First-principles data

When the (11-20) surface plane of Li2RbH3 in P-3m1 (d_slab = 10.0 Å) is calculated with HSE06 (remark: doubtful: the cells may differ in a second way, such as a distortion that only some of them made, so their differences needn't come from the stated change), the calculated smallest direct gap is 2.863 eV.
We ran HSE06@PBE on the (010) surface plane of ordered Ge0.5Si0.5O2 in Cmmm (d_slab = 12.3 Å) and found that its calculated smallest direct gap is 4.387 eV.
When the (11-20) surface of ferroelectric LiTaO3 in R3c (10.3 Å film) is calculated with PBE0@PBE, the calculated smallest direct gap is 6.051 eV. When bulk LiTaO3 (R3c) is measured, the smallest direct gap is 4.9 eV (298 K).
When the (110) surface of 3C-SiC in F-43m (4.6 Å film, hydrogen-capped) is calculated with PBE, the calculated smallest direct gap is 2.856 eV. When bulk SiC (cubic, F-43m) is measured, the smallest direct gap is 6.0 eV (300 K).
When the (010) surface plane of SnGeSi4 in Imm2 (6.0 Å layer with hydrogen surface passivation) is calculated with PBEsol, the calculated smallest direct gap is 0.913 eV.
When the (110) surface of BeTe in F-43m (6.0 Å film) is calculated with HSE06, the calculated smallest direct gap is 2.610 eV. Experimentally, bulk BeTe (F-43m) has a smallest direct gap of 4.1 eV (298 K).
When the (11-20) surface of AgBiS2 in R-3m (6.2 Å film) is calculated with PBEsol, the calculated smallest direct gap is 0.682 eV.
We ran PBEsol on the (100) surface plane of PtK2H4 in I4/mmm (d_slab = 11.3 Å) and found that its calculated smallest direct gap is 2.615 eV.
When the (100) surface plane of TaPO5 in P4/nmm (d_slab = 12.9 Å) is calculated with PBEsol, the calculated smallest direct gap is 2.868 eV.
We ran PBE on the (001) surface of Sc2AlN3 in Immm (9.2 Å film) and found that its calculated smallest direct gap is 0.923 eV.
We ran PBEsol+D3(BJ) on the (11-20) surface of LiCuCl2 in P3m1 (7.8 Å film) and found that its calculated smallest direct gap is 2.142 eV.
We ran HSE06@PBE on the (100) surface plane of hafnium(IV) oxide in P4_2/nmc (d_slab = 3.6 Å) and found that its calculated smallest direct gap is 5.696 eV. In experiments on bulk HfO2 (monoclinic, P21/c), the smallest direct gap is 5.61 eV (powder, 300 K, diffuse reflectance).
We ran HSE06 on a sheet of GeSb2Se4 in R3m (1 layer) and found that its calculated smallest direct gap is 0.644 eV.
We ran LDA on the (110) surface plane of aluminium nitride in F-43m (d_slab = 18.5 Å) and found that its calculated smallest direct gap is 2.865 eV. Experiment gives AlN (F-43m) a smallest direct gap of 5.93 eV (film, spectroscopic ellipsometry).
We ran AM05 on a (010)-cut slab of zirconium(IV) oxide (approx. thickness 10 Å, Se instead of the outermost O) and found that its calculated smallest direct gap is 1.988 eV.
We ran SCAN on a two-dimensional structure of Si4H (outermost H replaced by Br) and found that its calculated smallest direct gap is 1.857 eV.
We ran SCAN on SnPbTe2 in R-3m and found that its calculated smallest direct gap is 0.283 eV.
When the (110) surface plane of 3C-gallium monophosphide (d_slab = 15.6 Å) is calculated with HSE06@PBE, the calculated smallest direct gap is 2.466 eV. In the lab, bulk GaP (zincblende, F-43m) shows a smallest direct gap of 2.78 eV (300 K, at zone centre).
When the (010) surface of AlB2N3 in Cc (4.0 Å film) is calculated with HSE06@PBE, the calculated smallest direct gap is 3.911 eV.
We ran r²SCAN on the (11-20) surface plane of AlGa2AsSb2 in P3m1 (d_slab = 6.4 Å) and found that its calculated smallest direct gap is 0.615 eV.
We ran HSE06 on the (110) surface plane of pyrite-type zinc diselenide (d_slab = 4.5 Å) and found that its calculated smallest direct gap is 2.206 eV.
When Sn3ZrS8 in P2/m is calculated with HSE06@PBE, the calculated smallest direct gap is 1.844 eV.
We ran HSE06@PBE on the (11-20) surface of NaBiF4 in R-3m (6.0 Å film) and found that its calculated smallest direct gap is 5.259 eV.
When the (100) surface plane of zhangpeishanite (BaFCl) (d_slab = 6.6 Å) is calculated with PBE, the calculated smallest direct gap is 4.758 eV.
When SnZrO4 in I4_1/amd is calculated with PBE0@PBE, the calculated smallest direct gap is 4.901 eV.
When Al6P4SbAs in Cm is calculated with HSE06@PBE, the calculated smallest direct gap is 1.751 eV.
When the (010) surface of Ga3AlN4 in Cm (4.8 Å film) is calculated with r²SCAN, the calculated smallest direct gap is 1.780 eV. Measurements on Ga3AlN4 (alloy, P63mc) find a band gap of 3.95 eV (film, 106 nm, 300 K, spectroscopic ellipsometry).
We ran HSE06@PBE on Ge2SiN4 in P2_1/m and found that its calculated smallest direct gap is 4.309 eV.
When SnZnNa2O4 in C2/m is calculated with PBEsol, the calculated smallest direct gap is 1.714 eV.
When wurtzite MgO in P63mc is calculated with r2SCAN+D4, the calculated smallest direct gap is 4.248 eV. When MgO (rock salt, Fm-3m) is measured, the band gap is 7.83 eV.
We ran HSE06@PBE on the (010) surface plane of γ-tellurium(IV) oxide (d_slab = 10.2 Å) and found that its calculated smallest direct gap is 4.250 eV. Experiment gives bulk TeO2 (alpha-TeO2 (paratellurite), P41212) a smallest direct gap of 3.79 eV (powder, diffuse reflectance spectroscopy).
We ran HSE06@PBE on BiSbSe2Te in P2/m and found that its calculated smallest direct gap is 0.687 eV. Experiment gives BiSbSe2Te (tetradymite solid solution, R-3m) a band gap of 0.3 eV (77 K, scanning tunneling spectroscopy).